Formula & Space group & Case & Method & Remark & Mean atomic volume [Å³/atom] & expt. \\
\hline
Sn$_3$Si$_3$C$_4$Ge$_2$ & P3m1 & under 20 GPa pressure & PBE & - & 14.3 & - \\
magnesium zinc oxide MgZn$_3$O$_4$ & Pmm2 & (001)-plane biaxial strain: +1.5% & BLYP+D3 & - & 12.5 & - \\
KCaBi intermetallic & P4/nmm & - & SevenNet-0 (machine-learned potential) & - & 42.0 & - \\
yttrium barium copper oxide YBa$_2$Cu$_3$O$_7$ & Pmmm & (001)-plane biaxial strain: -0.5% & PBEsol & - & 12.9 & unstrained YBa2Cu3O7 (Pmmm): volume 13.33 Å³/atom (diffraction) \\
cubic Laves phase Au$_2$Na & - & under 2.5 GPa pressure & PBE & - & 20.2 & Au2Na (Fd-3m) at ambient pressure: volume 20.16 Å³/atom (diffraction) \\
tantalum germanide Ta$_5$Ge$_3$ & I4/mcm & (001)-plane biaxial strain: -0.75% & PET-OMat-S (machine-learned potential) & - & 16.7 & - \\
potassium sodium iron fluoride KNaFeF$_5$ & C2/m & - & PBE+U & - & 14.8 & - \\
vanadium iron nitride VFeN$_2$ & P-4m2 & - & PET-OMat-S (machine-learned potential) & - & 10.2 & - \\
titanium phosphide Ti$_2$P & P-62m & - & RPBE & - & 15.2 & - \\
V$_3$Ta$_2$CN$_4$ & P3m1 & - & r2SCAN & - & 9.7 & - \\
lead tin telluride PbSnTe$_2$ & R-3m & - & PET-MAD-S 1.6 (machine-learned potential) & - & 33.9 & - \\
iron cobalt sulfide Fe$_3$Co$_3$S$_8$ & R-3m & (0001)-plane biaxial strain: +1.5% & PBE & - & 14.8 & - \\
scandium yttrium aluminum nitride Sc$_4$YAl$_2$N$_7$ & R3m & - & PBE & - & 11.1 & - \\
Y$_2$CN & R-3m & - & PBE & - & 15.6 & - \\
barium selenide BaSe & P6$_3$/mmc & under a pressure of 0.5 GPa, initially wurtzite-type & r2SCAN+D3(BJ) & - & 43.7 & BaSe (Fm-3m) at ambient pressure: volume 35.94 Å³/atom (diffraction) \\
PtNiAl$_3$ intermetallic & P3m1 & under 8 GPa pressure & LDA & - & 13.8 & - \\
wurtzite AlP & P63mc & at 4 GPa & MACE-MPA-0 (machine-learned potential) & - & 20.0 & - \\
Zr$_4$V$_4$W$_3$Re intermetallic & C2/m & -1% [100] uniaxial strain & AM05 & - & 16.9 & - \\
Cr$_2$Zr$_4$C$_3$N$_3$ & P4mm & ferromagnetic configuration & SCAN & doubtful: the cell isn't fully relaxed & 11.6 & - \\
hafnium zirconium oxide HfZr$_3$O$_8$ & P-4m2 & (001)-plane biaxial strain: +1% & PET-OMat-S (machine-learned potential) & - & 11.7 & - \\
LuYIn2O6 & Imm2 & - & PBEsol & - & 13.2 & - \\
AlPO4 & P21 & +1.5% biaxial strain in the (010) plane & MACE-MPA-0 (machine-learned potential) & - & 16.8 & unstrained AlPO4 (P3121): volume 12.89 Å³/atom (diffraction) \\
vacancy-ordered double perovskite Cs$_2$TeI$_6$ & - & +1% [111] uniaxial strain & MACE-MPA-0+D3(BJ) (machine-learned potential) & - & 45.6 & - \\
Tm$_3$Co$_6$Sn$_5$ intermetallic & Immm & - & PBE & - & 18.1 & - \\